At the rev-vdW-DF2 level, cubic BaSnO3 (Pm-3m) (+1% biaxial strain in the (111) plane) shows a calculated smallest direct gap of 1.132 eV. In the lab, unstrained BaSnO3 (cubic perovskite, Pm-3m) shows a smallest direct gap of 3.57 eV (single crystal, 300 K, STEM-EELS).
At the DFT (LDA) level, Na₃HI₂ (P4/mmm, No. 123) shows a calculated band gap of 3.56 eV.
According to SevenNet-0 (machine-learned potential), KBiO₃ (R3̄c, No. 167) has a volume of 15.5 Å³ per atom.
At the PET-MAD-S 1.6 (machine-learned potential) level, InGaAl₂P₄ (Pm, No. 6) (+0.75% strain applied along the [010] axis) shows a volume of 21.8 Å³ per atom.
At the PBE0 level, AgFeC₂O₆ (R3̄, No. 148) (-3% strain applied along the [0001] axis) (remark: not the ground state) shows a calculated band gap of 2.98 eV.
At the DFT (LDA) level, TiMoSe₄ (P6̄m2, No. 187) shows a density of states within about 0.2 eV of the Fermi level of 0.247 states/eV per atom.
At the DFT (r2SCAN) level, InN shows an elastic constant C44 of 50.70 GPa, a Poisson's ratio (Hill average) of 0.322, a Vickers hardness (empirical estimate) of 8.531 GPa, a longitudinal speed of sound in a polycrystal of 5.604 km/s, a transverse speed of sound in a polycrystal of 2.870 km/s and an elastic Debye temperature of 383.1 K. When it is measured, the Vickers hardness is 11.2 GPa and the Debye temperature is 660 K (wurtzite, calorimetric, calorimetry). When InN (P63mc) is measured, the C44 is 55 GPa (film, grazing-incidence inelastic x-ray scattering).
According to DFT (PBE), W₇Mo (P4̄m2, No. 115) (-0.8% strain applied along the [001] axis) has a density of states within about 0.2 eV of the Fermi level of 0.334 states/eV per atom, an energy relative to the unstrained cell of 1.842 meV/atom and a uniaxial stress, positive in tension of -4.325 GPa.
At the DFT (r2SCAN) level, Ac₂ZnSn (Fm3̄m, No. 225) (+1% biaxial strain parallel to (001), zero out-of-plane strain) shows a density of states within about 0.2 eV of the Fermi level of 0.802 states/eV per atom, a mean Fermi velocity of 4.005 10⁵ m/s, an energy relative to the unstrained cell of 2.075 meV/atom and a mean in-plane stress, positive in tension of 0.962 GPa.
At the r²SCAN+rVV10 level, HfFe₆Ge₆ (P6/mmm, No. 191) (FM) (remark: doubtful: it includes the strain energy of another functional's geometry) shows a formation energy of -0.17 eV per atom.
According to PET-OMAD-S (machine-learned potential), In₃Ga₂N₃As₂ (Imm2, No. 44) has a volume of 17.8 Å³ per atom.
According to DFT (r2SCAN), MoO2 (P42/mnm) (on the lattice of PbO2) has a lowest optical phonon at the zone centre (negative if imaginary) of -135.5 cm⁻¹.